Within optB88-vdW, hexagonal Mo₃ReS₈ (P-6m2) is found to have a volume of 18.3 Å³ per atom. trigonal Cs₃BiSbBr₉ (P3m1) (uniaxial strain ε = -1.2% along [1-100]) was studied in PET-OMAD-S (machine-learned potential), where its volume equals 37.2 Å³ per atom. monoclinic ordered W₀.₂₅Mo₀.₇₅N (C2/m) ((100) biaxial strain, ε = -2.4%) was studied in PET-MAD-S 1.6 (machine-learned potential), where its volume equals 9.7 Å³ per atom. orthorhombic In₂Ga₂AlN₅ (C222₁) (uniaxial strain ε = -1% along [010]) was studied in GFN1-xTB (tight binding), where its volume equals 14.3 Å³ per atom. NaLiC2 (C2/c) (-1.5% biaxial strain in the (001) plane) was studied in MACE-MPA-0 (machine-learned potential), where its volume equals 14.4 Å³ per atom. Within r²SCAN, orthorhombic ZrTaTi₂Si₄ (Pmmm) is found to have a volume of 15.7 Å³ per atom. monoclinic ordered Ta₀.₂₅Nb₀.₇₅O₂ (C2/m) (pressurized to 10 GPa) was studied in MACE-MPA-0 (machine-learned potential), where its volume equals 11.7 Å³ per atom. A15 Nb₃Al ((110) biaxial strain, ε = -0.5%) was studied in PBEsol, where its volume equals 17.0 Å³ per atom. Within PBEsol, B1 InN (remark: doubtful) is found to have a volume of 12.6 Å³ per atom. In the lab, InN (P63mc) shows a volume of 15.39 Å³/atom (diffraction). 19H-SiC (P3m1) was studied in PBEsol, where its volume equals 10.4 Å³ per atom. When SiC (P3m1) is measured, the volume is 10.34 Å³/atom (diffraction). Within SevenNet-0 (machine-learned potential), monoclinic Lu₂HfSiO₇ (Cm) is found to have a volume of 14.2 Å³ per atom. Within PBE, hexagonal ErCo₉In₂ (P6₃/mmc) is found to have a volume of 13.8 Å³ per atom.